Calculated properties

LiLaIn6 (space group P4/mmm, no. 123), under uniaxial strain of +3% in the [110] direction, other dimensions fixed by PBEsol => distance from lanthanum to the furthest atom in its first coordination sphere 3.385 Å
Zr5Al2C3 (space group R-3m, no. 166), -1.5% uniaxial strain parallel to [11-20] by PET-OMAD-S (machine-learned potential) => E(ε) − E(0) 2.551 meV per atom, σ (uniaxial, tension positive) -3.370 GPa
RuNiAl2 (space group P2_1, no. 4) by r2SCAN => calculated energy band gap 0.0 eV
β-K2CO3 (space group C2/c, no. 15), under uniaxial strain of +1.5% in the [010] direction, other dimensions fixed by r2SCAN => calculated energy band gap 4.6 eV
SnSi2C3 (space group Cmc2_1, no. 36) by PBEsol (remark: doubtful) => me* 0.33 m_e
rutile SnO2, +2% biaxial strain parallel to (110), zero out-of-plane strain by r2SCAN => nearest-neighbor distance averaged over all atoms 2.083 Å, minimum first-shell distance around Sn 2.068 Å, distance from tin to the furthest atom in its first coordination sphere 2.107 Å
CoAl (space group R-3m), +2% biaxial strain in the (0001) plane, other dimensions held by PBEsol => nearest-neighbor distance averaged over all atoms 2.484 Å, minimum first-shell distance around Al 2.484 Å, distance from aluminum to the furthest atom in its first coordination sphere 2.736 Å
Hf2ZrTi2S10, sheet by PBEsol (remark: doubtful) => me* 0.48 m_e
β-Ge3N4 by PBEsol => density ρ 5.176 g cm⁻³, nearest-neighbor distance averaged over all atoms 1.846 Å, a-axis length 8.094 Å, cell parameter along the c axis 3.098 Å, mean Ge-site bond distance (CN = 4) 1.850 Å [measured: a = 8.038, c = 3.074 Å (β); Ge3N4 (rhombohedral, R-3): density = 5.25 g/cm³ (pycnometry)]
Mg2PCl (space group P3m1, no. 156) by PBE => me* 0.26 m_e
MoSSe, sheet by PBE => lowest q = 0 optical phonon frequency ν_opt (minus sign if imaginary) 149.0 cm⁻¹
Ag8SeS3 (space group Pm-3m) by AM05 => volume 20 Å^3/atom
wurtzite InSb (space group P63mc), +0.8% biaxial strain in the (0001) plane by PBEsol0 => calculated lowest direct bandgap 0.617 eV [measured: unstrained InSb (F-43m): band gap = 0.17 eV (298 K)]
MoRu (space group P-6m2, no. 187), +1.2% equibiaxial strain in (0001) by LDA => volume 14 Å^3/atom
AlB2-type ErSi2, -2% uniaxial strain parallel to [0001] by PBEsol => a-axis length 4.037 Å, cell parameter along the c axis 3.727 Å, density ρ 7.052 g cm⁻³, nearest-neighbor distance averaged over all atoms 2.549 Å, minimum first-shell distance around Si 2.331 Å, distance from silicon to the furthest atom in its first coordination sphere 2.331 Å [measured: unstrained ErSi2 (AlB2 type, P6/mmm): a = 3.799, c = 4.089 Å; unstrained ErSi2 (P6/mmm): density = 7.257 g/cm³ (X-ray)]
GaAlSe3 (space group Pmn21) by MACE-MPA-0+D3(BJ) (machine-learned potential) => lowest q = 0 optical phonon frequency ν_opt (minus sign if imaginary) -56.36 cm⁻¹
CuMg (space group Pm-3m) by r2SCAN+D3(BJ) => volume 15 Å^3/atom
RbCuMnS2 (space group I-4m2, no. 119), -1.5% equibiaxial strain in (001) by mBJ => largest local spin magnetic moment μ_spin 4.275 μB
tetragonal GeO2 by LAK => volume 10 Å^3/atom [measured: volume = 9.20 Å³/atom (diffraction)]
Hg2ClBr3, atomically thin sheet by LDA (VWN) => calculated lowest direct bandgap 2.747 eV
Cu by CHGNet 0.3.0 (machine-learned potential) => K0 171 GPa [measured: bulk modulus = 140 GPa (293 K, soft)]
LiAu2 (space group P6/mmm) by PBE => calculated energy band gap 0.0 eV
HfZr2CN2 (space group I4mm), +0.8% biaxial strain in the (001) plane by PBEsol => electronic density of states near the Fermi level (within about 0.2 eV) 0.272 states/eV per atom
InGa2N3 (space group I-4m2), -2% biaxial strain in the (001) plane by GW (G₀W₀@PBE) => calculated energy band gap 1.5 eV
Ge3Si5 (space group Cmm2, no. 35), at 4 GPa by Tersoff (force field) (remark: without LO-TO splitting) => highest Γ-point phonon frequency 546 cm⁻¹
MgAg4Cd2Sn (space group R-3m, no. 166) by r2SCAN+rVV10 => electronic density of states near the Fermi level (within about 0.2 eV) 0.252 states/eV per atom
CoNiSi4 (space group R-3m, no. 166) by PET-OMAD-S (machine-learned potential) => volume 13 Å^3/atom
TiNbN2 (space group P4/mmm), +0.8% uniaxial strain along [001] by PBEsol => calculated energy band gap 0.0 eV
Ir (space group Fd-3m, no. 227) by PET-OMat-S (machine-learned potential) => volume 16 Å^3/atom [measured: Ir (Fm-3m): volume = 14.15 Å³/atom (diffraction)]
MoNi2Cu (space group P-6m2) by PBE => formation energy 0.1 eV atom⁻¹
AgIn2 (space group I4/mmm, no. 139), at 2 GPa by r2SCAN => electronic density of states near the Fermi level (within about 0.2 eV) 0.401 states/eV per atom, Fermi-surface average of vF 12.06 10⁵ m/s
HfSiO4 (space group Cmmm, no. 65) by HSE06@PBE => calculated energy band gap 3.6 eV [measured: HfSiO4 (amorphous): band gap = 6.0 eV]